DFT results

## intermetallic Fe6Co4NiPd in No. 12
PET-OMat-S (machine-learned potential) results
V/N: 12 Å3/atom

## intermetallic Ta2Nb5 in No. 166
HSE06 results
V/N: 18 Å3/atom

## intermetallic Zn2PtAg in No. 123
optB88-vdW results
V/N: 15 Å3/atom

## Mg2Zn2Se3Te in Pm
PET-OMAD-S (machine-learned potential) results
V/N: 26 Å3/atom

## YNiSb (yttrium nickel antimonide) in No. 216
PBEsol results
V/N: 21 Å3/atom
experiment: volume 20.96 Å³/atom (diffraction)

## Cd2Hg2Se3Te in No. 156
Stillinger-Weber (force field) results
V/N: 29 Å3/atom

## ZrSe (zirconium selenide) in No. 194
r²SCAN-L results
V/N: 20 Å3/atom

## SrPd2GeP in No. 107
HSE06 results
V/N: 19 Å3/atom

## CsRbGeBr4 in No. 107, -1% isotropic strain within the (110) plane
PBEsol results
V/N: 36 Å3/atom

## Ca2SnS3 (calcium tin sulfide) in No. 164
r2SCAN results
V/N: 24 Å3/atom

## Zn6HgSe3Te4 in No. 160
Stillinger-Weber (force field) results
V/N: 27 Å3/atom

## RuGe2 (ruthenium germanide) in No. 12, 15 GPa
PBEsol results
V/N: 14 Å3/atom